Calculated properties

crystal, symmetry, system, functional, remark, result, lab value
Hf3Sn2S2Se8, P-3m1, "Ga_Sn, 1 in every 6 substituted", HSE06+D3(BJ), "doubtful: the run may have ended in a false, metastable or unconverged electronic or spin state", computed max. energy gap near EF 0.617 eV; computed E_LUMO − E_HOMO 0.000 eV; net spin magnetisation per cell 0.000 μB; maximum atom-resolved spin moment 0.080 μB, -
calcium palladium oxide CaPdO3, Cmcm, "neutral Pd_Ca, simulation box of 30 atoms", DD-r²SCANH, -, computed max. energy gap near EF 1.681 eV; computed E_LUMO − E_HOMO 1.681 eV; net spin magnetisation per cell 2 μB; maximum atom-resolved spin moment 1.245 μB, -
sodium strontium lanthanum bromide NaSrLaBr6, P3, "neutral La_i, simulation box of 27 atoms", DD-RSH-CAM, -, computed max. energy gap near EF 4.207 eV; net spin magnetisation per cell 3 μB; maximum atom-resolved spin moment 0.700 μB, -
HfZr2N2O3, Cm, -, DFT (r2SCAN), -, computed max. energy gap near EF 3.281 eV; computed E_LUMO − E_HOMO 3.281 eV, -
Al6P4AsSb, Pm, -, hybrid DFT (HSE06), -, computed max. energy gap near EF 1.246 eV; computed E_LUMO − E_HOMO 1.246 eV, -
h-tungsten(VI) oxide, P6/mmm, -, DSH, -, computed max. energy gap near EF 2.222 eV; computed E_LUMO − E_HOMO 2.222 eV, "WO3 (hexagonal, P6/mmm): optical gap = 3.17 eV (nanostructure, hydrothermal nanosheet film grown with 20% ethanol, UV-Vis Tauc plot)"
GeBi2Te4, R-3m, "Ag substituting for Bi, 1 in 8", mBEEF, -, computed max. energy gap near EF 0.714 eV; computed E_LUMO − E_HOMO 0.000 eV, undoped GeBi2Te4 (R-3m): band gap = 0.2 eV
SrRuTeO6, P312, "F substituting for O, 1 in 18", PBE0, -, computed max. energy gap near EF 2.172 eV; computed E_LUMO − E_HOMO 2.172 eV; net spin magnetisation per cell 5 μB; maximum atom-resolved spin moment 1.239 μB, -
Cs5Br3I2, C2/m, -, DFT (LDA), -, computed max. energy gap near EF 3.580 eV; computed E_LUMO − E_HOMO 3.580 eV, -
magnesium zinc sulfide Mg3Zn4S7, Cm, "neutral V_S (site 7 of 7), simulation box of 42 atoms", DD-r²SCANH, -, computed max. energy gap near EF 3.574 eV; computed E_LUMO − E_HOMO 3.574 eV, -
HfO2 (hafnia), Pca2_1, -, DD-r²SCANH, -, computed max. energy gap near EF 6.796 eV; computed E_LUMO − E_HOMO 6.796 eV, HfO2 (phase not stated): band gap = 5.68 eV
Ag2Al2STe3, C2, "Sb substituting for S, 1 in 6", hybrid DFT (HSE06), -, computed max. energy gap near EF 1.032 eV; computed E_LUMO − E_HOMO 0.714 eV; net spin magnetisation per cell 1 μB; maximum atom-resolved spin moment 0.365 μB, -
corundum-type indium(III) oxide, -, "Rh_In, 1 in every 12 substituted", vdW-DF2, -, computed max. energy gap near EF 0.805 eV; computed E_LUMO − E_HOMO 0.086 eV, "undoped In2O3 (corundum (α), R-3c): optical gap = 3.7 eV"
Na10SrSn12, I-43m, "neutral Na-on-Sn antisite, 46-atom cell", DD-PBE0, doubtful, computed max. energy gap near EF 0.404 eV; computed E_LUMO − E_HOMO 0.404 eV, -
tungsten aluminum oxide WAlO4, C2/m, -, vdW-DF3-opt2, -, computed max. energy gap near EF 1.123 eV; computed E_LUMO − E_HOMO 1.123 eV, -
Sc2GeSb2Te7, P-3m1, -, optB88-vdW, -, computed max. energy gap near EF 0.318 eV; computed E_LUMO − E_HOMO 0.318 eV, -